Q: What does PET-MAD-S 1.6 (machine-learned potential) give for SnSc₂S₂Te₂ in I4̄m2 (remark: without LO-TO splitting)?
A: The highest Γ-point phonon frequency is 284 1/cm.

Task: estimate the PBEsol result for ordered Sc₀.₇₅Al₀.₂₅N in R3̄m (+0.75% isotropic strain within the (101̄0) plane).
Answer: c-axis length 30.39 Å, density 4.286 g/cc, average nearest-neighbour interatomic distance 2.169 Å, shortest Al–neighbor distance in the first coordination shell 2.101 Å, longest center-to-vertex distance in the Al coordination polyhedron 2.131 Å and strain along the (101̄0) plane normal -0.378 %

Task: estimate the PBE result for rock-salt InN in Fm-3m (+1.5% biaxial strain in the (001) plane).
Answer: total energy per atom referenced to zero strain 4.270 meV atom⁻¹ and mean in-plane stress σ∥ (positive = tensile) 3.530 GPa

Task: estimate the PET-OMAD-S (machine-learned potential) result for an isolated sheet of CuSnO₂ (biaxial in-plane strain ε = +1.6%).
Answer: total energy per atom referenced to zero strain 5.827 meV atom⁻¹ and average in-plane stress (tensile positive) 1.573 N/m

When In0.5Ga1.5O3 (alloy, monoclinic beta-Ga2O3 type (dominant), C2/m) is measured, the band gap is 4.55 eV (film).
Task: estimate the HSE06@PBE result for ordered In₀.₅Ga₁.₅O₃ in Cm (under 1.5 GPa pressure).
Answer: calculated direct band gap 3.509 eV

Experimentally, unstrained NaYbS2 (R-3m) has a band gap of 2.7 eV (optical absorption).
Q: What does r²SCAN give for NaYbS2 in R-3m (on the lattice of NaYbSe2) (remark: 4f levels left out)?
A: The calculated band gap is 3.1 eV.

Q: What does PBE give for Ta2VN3 in P-62m?
A: The calculated band gap is 0.0 eV.

When ZrFe2 (Fd-3m) is measured, a = 7.065 Å (C15) and the density is 7.7 g/cm³.
Task: estimate the PBE result for C15 ZrFe2 in Fd-3m.
Answer: lattice constant a 7.026 Å, density 7.772 g/cc and average nearest-neighbour interatomic distance 2.627 Å

Q: What does PBE+D3(BJ) give for TaW₃S₈ in Pmm2?
A: The DOS near EF (about ±0.4 eV) is 0.218 states/eV per atom.

Task: estimate the PET-OMat-S+D3(BJ) (machine-learned potential) result for Y₂Sc₃N₅ in R3̄m.
Answer: lowest q = 0 optical phonon frequency ν_opt (minus sign if imaginary) 101.1 1/cm

Q: What does WC give for NaAuBr2 in R-3m (at 0.5 GPa) (remark: doubtful)?
A: The hole effective mass (harmonic mean over directions) is 0.955 mₑ.

Q: What does PET-OMat-S (machine-learned potential) give for Ag₂ZnO₂ in P2₁/c (+1% isotropic strain within the (100) plane)?
A: The cell volume per atom is 15 A^3/atom.

Q: What does PET-OMat-S (machine-learned potential) give for MoSi2-type Hf₂Cu (remark: without LO-TO splitting)?
A: The highest Γ-point phonon frequency is 158 1/cm.

Task: estimate the r²SCAN result for Ti₃VC₂N₂ in R3m (-4.5% isotropic strain within the (0001) plane).
Answer: cell volume per atom 9 A^3/atom

Task: estimate the MACE-MPA-0 (machine-learned potential) result for BiRuO₃ in R3m.
Answer: bulk modulus 117 GPa

Q: What does r²SCAN give for Sc₄AlGaN₆ in C2/m?
A: The hole effective mass (harmonic mean over directions) is 0.550 mₑ.